Within DFT (LDA), a (11-20) slab of SnGe (space group R-3m) (4.3-Å-thick slab passivated with hydrogen) is found to have an electron affinity of 3.69 eV. Within PET-OMat-S (machine-learned potential), ZnCd3Te2Se2 (space group Cmm2) is found to have an energy of formation of -0.53 eV per atom. Within DFT-PBE, a (10-10)-oriented film of ruthenium metal (t ≈ 12 Å, outermost Ru atoms replaced with Co) is found to have a work function of 4.86 eV. A (0001) slab of alpha-lithium antimonide (thickness t = 8.3 Å) was studied in DFT-PBE, where its calculated smallest direct gap equals 1.470 eV. When Li3Sb (Fm-3m) is measured, the smallest direct gap is 3.1 eV (film, optical). Within AM05, zinc metasilicate (space group C2/m) is found to have a calculated smallest direct gap of 2.708 eV. monteponite (cadmium(II) oxide) was studied in DFT (r2SCAN), where its energy of formation equals -1.26 eV per atom. In the lab, CdO (Fm-3m) shows a formation enthalpy of -61.7 kcal/mol (monteponite, 298 K). A (010) slab of TiNbCN (space group C2/m) (thickness t = 7.7 Å) was studied in DFT (r2SCAN), where its density of states within about 0.2 eV of the Fermi level equals 0.411 states/eV per atom. A (110) slab of CoPd2Ni (space group Pmm2) (thickness t = 6.4 Å) was studied in WC, where its work function equals 5.04 eV. Within r2SCAN+D4, a Cd atom occupying a Ga lattice site in wurtzite gallium(III) phosphide (-0.75% biaxial strain in the (0001) plane, 1/18 doping) (remark: doubtful: it includes the strain energy of another functional's geometry) is found to have a substitution energy of 1.73 eV. Within rSCAN, a neutral interstitial Li atom in defect chalcopyrite cadmium indium telluride (space group I-4) (35-atom host supercell, chemical potentials taken from the elemental phases) (remark: doubtful: it includes the strain energy of another functional's geometry) is found to have a defect formation energy of -0.60 eV. A sheet of Ge2SSe (space group Pmc21) (2 layers) was studied in rev-vdW-DF2, where its cleavage energy equals 0.51 J/m². A (010) slab of Mg3Zn2O5 (space group Immm) (thickness t = 8.5 Å) was studied in HSE06@PBE, where its calculated band gap equals 4.20 eV. A (11-20) slab of TiTaSi2 (space group P-6m2) (thickness t = 4.4 Å) was studied in PET-OMAD-S (machine-learned potential), where its surface energy equals 1.98 J/m². Within DFT (LDA), In3Al3SbP2As3 (space group P31m) (remark: doubtful: it includes the strain energy of another functional's geometry) is found to have an energy of mixing from InAlPAs and InAlSbAs in the P3m1 structure of -9.612 meV/atom. A nanosheet of 1T-tin(IV) sulfide (2L) was studied in rVV10, where its electron affinity equals 5.53 eV. In the lab, SnS2 (P-3m1) shows an electron affinity of 4.24 eV. Within LDA (VWN), Al substituting for Si (next to 4 Si and 8 Ti) in Ti4Si3Ge (space group Fmmm) (16.7% Al) is found to have a density of states within about 0.4 eV of the Fermi level of 0.635 states/eV per atom.